Computed values

1. w-BN (P63mc): HSE06 hybrid DFT V/N 5.8 Å3/atom [lab value: BN (F-43m): volume = 5.91 Å³/atom (diffraction)]
2. Zr2Ru6B (Fm-3m): DFT (PBEsol) V/N 14.1 Å3/atom
3. La3CuO6 (P2/m): r²SCAN+U+rVV10 V/N 14.7 Å3/atom
4. Cd2ZnGaSi2As5S (P1, no. 1): HSEsol V/N 22.6 Å3/atom
5. MgWO4 (magnesium wolframate) (C2/m, no. 12): r²SCAN+U V/N 13.5 Å3/atom [lab value: MgWO4 (P2/c): volume = 10.98 Å³/atom (diffraction)]
6. TlAgBi2SnSe2S3 (R3m): r²SCAN+rVV10 V/N 25.3 Å3/atom
7. TiTaO3N (P21/c, no. 14): r²SCANh V/N 10.1 Å3/atom
8. ordered Mg0.25Hg0.75As4 (P-1, no. 2): r2SCAN meta-GGA V/N 25.2 Å3/atom
9. Co3Ni7 (C2/m, no. 12): r2SCAN meta-GGA V/N 10.6 Å3/atom
10. ordered ZnGa0.5Al0.5 (R-3m, no. 166): r²SCAN+rVV10 V/N 15.4 Å3/atom
11. Li5Si2B12 (P21/m, no. 11): r2SCAN meta-GGA V/N 10.6 Å3/atom
12. PtSe (P42/m, no. 84): r2SCAN meta-GGA V/N 19.9 Å3/atom
13. Hf2Te3 (R3m): r²SCAN+rVV10 V/N 29.2 Å3/atom
14. Na4Ca2LaN2 (P-3m1, no. 164): vdW-DF-cx V/N 28.3 Å3/atom
15. ordered Mg0.5Zn0.5In2GeP4 (P-42m, no. 111): r2SCAN meta-GGA V/N 23.3 Å3/atom
16. Mg2BeSi3P6 (I-42d, no. 122): r2SCAN meta-GGA V/N 19.5 Å3/atom